Simulation summary

| crystal | symmetry | system | theory | result | measured |
|---|---|---|---|---|---|
| trigonal CaMg5P4 | P-3m1, trigonal | - | PBEsol | volume 20.2 Å3/atom | - |
| rhombohedral Ga4BAs5 | R3m, rhombohedral | uniaxial [11-20] strain of +1%, laterally clamped | PBEsol | frequency of the lowest Γ-point optical mode (negative values denote imaginary frequencies) 45.56 cm^-1 | - |
| IrB | Cmcm | - | vdW-DF-cx | volume 10.4 Å3/atom | - |
| rhombohedral lanthanum aluminate | R-3c, rhombohedral | - | r2SCAN | volume 10.9 Å3/atom | volume 10.85 Å³/atom (diffraction) |